[PBE+U] Rb2Na4Fe2O5 (P4_2/mnm, no. 136): magnetic moment per atom = 0.00 μ_B/atom
[DFT-PBEsol] CuVOTe (P4/nmm, no. 129): magnetic moment per atom = 0.53 μ_B/atom
[DFT-r2SCAN] Mn3PtN (R-3m), at 8 GPa: magnetic moment per atom = 0.00 μ_B/atom
[DFT-r2SCAN] Fe4CoPt3 (I4/mmm, no. 139), +1.2% (001) biaxial strain: magnetic moment per atom = 1.92 μ_B/atom
[DFT-PBE] TaVSe5 (I4mm, no. 107): magnetic moment per atom = 0.04 μ_B/atom
[rev-vdW-DF2] MnBi2Se2Te2 (R3m, no. 160), -2% (0001) biaxial strain: magnetic moment per atom = 0.71 μ_B/atom
[DFT (LDA)] MnFe2Pd4Ni5 (Pmm2, no. 25), -1% (001) biaxial strain: magnetic moment per atom = 1.15 μ_B/atom
[rVV10] MnNiAl2 (P4/mmm, no. 123): magnetic moment per atom = 0.23 μ_B/atom; vs experimental value: Ni0.5Mn0.5Al (alloy, Pm-3m): saturation moment per atom = 0.385 μB (4 K, vibrating sample magnetometry)
[DFT-PBEsol] NiAs-type CrSb (P63/mmc), spins ferromagnetic: magnetic moment per atom = 1.30 μ_B/atom
[DFT-r2SCAN] H4MnO2Br2 (C2/m), +3% uniaxial strain along [010] (remark: not the ground state): magnetic moment per atom = 0.56 μ_B/atom
[PBE+U] Fe3SeO6 (P-1, no. 2): magnetic moment per atom = 0.00 μ_B/atom
[DFT-r2SCAN] KScNiF6 (Imma, no. 74): magnetic moment per atom = 0.00 μ_B/atom
[PBE+U] rock-salt NiO, +2.4% equibiaxial strain in (001), other strain components zero (remark: not the ground state; doubtful): magnetic moment per atom = 1.00 μ_B/atom
[PBE+U] MgCr2P4O14 (P-1, no. 2): magnetic moment per atom = 0.29 μ_B/atom
[DFT-r2SCAN] fcc Ni: magnetic moment per atom = 0.69 μ_B/atom; vs experimental value: saturation moment per atom = 0.606 μB (at absolute zero)
[DFT (LDA)] MnAs (P63/mmc), started as P63/mmc: magnetic moment per atom = 0.99 μ_B/atom; vs experimental value: saturation moment per atom = 1.7 μB (hexagonal NiAs-type, single crystal, 0 K, magnetization)
[DFT-PBEsol] MnFePtCo (P4mm, no. 99), under uniaxial strain of -1.5% in the [001] direction: magnetic moment per atom = 2.14 μ_B/atom
[DFT-r2SCAN] RbCuAlN2 (P-4m2, no. 115): magnetic moment per atom = 0.20 μ_B/atom
[DFT-PBE] CoNiB (Ima2, no. 46): magnetic moment per atom = 0.20 μ_B/atom
[LAK] V3Se4 (C2/m, no. 12), FM: magnetic moment per atom = 0.29 μ_B/atom
[DFT-PBEsol] FeCoPd2 (Fm-3m): magnetic moment per atom = 1.39 μ_B/atom
[DFT-PBE] FeGa2Te4 (P-42m, no. 111), -1% (001) biaxial strain: magnetic moment per atom = 0.00 μ_B/atom
[DFT-r2SCAN] FeSeO4 (Cmcm, no. 63): magnetic moment per atom = 0.00 μ_B/atom
[DFT-PBE] RuCoAl (Cmcm, no. 63): magnetic moment per atom = 0.68 μ_B/atom
[DFT-PBE] R-MnO2, +3% (001) biaxial strain: magnetic moment per atom = 0.00 μ_B/atom
[PBE+U] Cs2V2Sb2O7 (P-3m1, no. 164): magnetic moment per atom = 0.00 μ_B/atom
[DFT-r2SCAN] RbK2Mn2F7 (I4/mmm, no. 139), +0.5% (001) biaxial strain (remark: not the ground state): magnetic moment per atom = 0.83 μ_B/atom
[vdW-DF] CdCuAl4O8 (F-43m, no. 216), +2% equibiaxial strain in (001), other strain components zero: magnetic moment per atom = 0.07 μ_B/atom
[DFT-PBEsol] CrNiSb (P-62m, no. 189), +0.5% (0001) biaxial strain: magnetic moment per atom = 1.04 μ_B/atom
[DFT-PBE] Mn2NiAuAs2 (R3m, no. 160), lattice parameters set to Mn2NiAuSb2 values: magnetic moment per atom = 1.50 μ_B/atom
[PBE+D3(BJ)] VWS2Se2 (P-6m2): magnetic moment per atom = 0.11 μ_B/atom
[DFT-PBE] Ir3Co (Cmmm, no. 65), +0.75% (001) biaxial strain: magnetic moment per atom = 0.00 μ_B/atom